Computed values

Calculations on the (001) Ag5Au6Ge surface in Immm, orthorhombic (6.1 Å film) with r2SCAN+SOC yield a calculated band gap of 0.00 eV.
Calculations on a nanosheet of GaInSTe in R3m, rhombohedral (1 layer) with HISS yield a calculated band gap of 2.72 eV.
With GGA-PBEsol, we obtain for a (110) surface slab of Rh4Cr (about 13 Å thick ({210} on the underlying cubic axes), with Ir for the outermost Rh) a calculated band gap of 0.00 eV.
With r2SCAN+D4, we obtain for the (010) GaCa2Si surface in Amm2, orthorhombic (8.8 Å film) a calculated band gap of 0.00 eV.
With HISS, we obtain for a (100) slab of PbS2 (lead disulfide) in Pnnm, orthorhombic (10.8 Å film) a calculated band gap of 1.40 eV.
With HSE03, we obtain for AlIn3ScN5 in Imm2, orthorhombic a calculated band gap of 1.32 eV.
With BEEF-vdW, we obtain for Ni9NbTi2Zr3 in Cm, monoclinic a calculated band gap of 0.00 eV.
With r²SCAN, we obtain for Ga4Zr8B3C in R-3m, rhombohedral a calculated band gap of 0.00 eV.
Calculations on Cs2GeF2Br4 in I4/mmm, tetragonal with r2SCAN+rVV10 yield a calculated band gap of 2.63 eV.
With HSEsol+SOC, we obtain for the (100) ReSrO3 surface in C2/m, monoclinic (12.3 Å film) a calculated band gap of 1.74 eV.
With HSE, we obtain for Al2Nb3C in P4132, cubic a calculated band gap of 0.00 eV.
Calculations on the (110) surface of CsInBr3 in P-1 (8.4 Å film) with GGA-PBEsol yield a calculated band gap of 0.00 eV.
With HSE, we obtain for the (010) RhIrW surface in P21/m, monoclinic (10.8 Å film) a calculated band gap of 0.00 eV.
With PBEsol+DMFT, we obtain for the (001) surface of CoSe2 in Fd-3m (7.2 Å film) a calculated band gap of 0.00 eV. Measurements on bulk CoSe2 (Pa-3) find a band gap of 0 eV (a metal, no gap).
Calculations on the (11-20) AlGa2InO6 surface in R-3, rhombohedral (10.3 Å film) with HSE yield a calculated band gap of 3.84 eV.
Calculations on a (001) surface slab of Al2CoY (about 14 Å thick, with Si for the outermost Al) with LDA yield a calculated band gap of 0.00 eV.
Calculations on a nanosheet of GeO (germanous oxide) in Imm2, orthorhombic (4 layers) with HSE yield a calculated band gap of 3.27 eV.
With r²SCAN, we obtain for a (11-20) slab of PdTe (palladium monotelluride) in R3m, rhombohedral (11.0 Å film) a calculated band gap of 0.00 eV. As measured, bulk PdTe (P63/mmc) has a band gap of 0 eV (a metal, no gap).
With DD-RSH-CAM+SOC, we obtain for RbBrF in I4/mmm, tetragonal a calculated band gap of 5.85 eV.
With r2SCAN+rVV10, we obtain for Sc2PSe in Pmmn, orthorhombic a calculated band gap of 0.00 eV.
Calculations on Rh3Zr2Hf in Immm, orthorhombic with GGA-PBEsol yield a calculated band gap of 0.00 eV.
Calculations on the (11-20) AuLaO surface in R-3m, rhombohedral (4.1 Å film) with HSE yield a calculated band gap of 1.72 eV.
Calculations on Ti4PbCaBa2O12 in Fmm2, orthorhombic with GW (G0W0 from r2SCAN) yield a calculated band gap of 4.04 eV.
With HSE12s, we obtain for a (100) surface slab of CoSn2 (cobalt distannide) (about 13 Å thick, with Ge for the outermost Sn) a calculated band gap of 0.00 eV.
Calculations on V8N in P42/mnm, tetragonal with GGA-PBEsol yield a calculated band gap of 0.00 eV.
Calculations on BaPt2In in R-3m with MVS yield a calculated band gap of 0.00 eV.
With HSE, we obtain for the (100) Cu2La4O surface in I4/mmm, tetragonal (7.4 Å film) a calculated band gap of 0.00 eV.
With r2SCAN+rVV10, we obtain for Mg4Ra4SbP3H4 in P3m1, trigonal a calculated band gap of 2.13 eV.
With GGA-PBEsol, we obtain for YSc5Ni2Zn4 in C2/m a calculated band gap of 0.00 eV.
With N12, we obtain for Hf5Zn3 in P4/mmm a calculated band gap of 0.00 eV.
With HSEsol, we obtain for the (001) CaCs2F4 surface in I4/mmm, tetragonal (7.4 Å film) a calculated band gap of 6.82 eV.
Calculations on Bi2GaIn in C2/m, monoclinic with HSE yield a calculated band gap of 0.00 eV.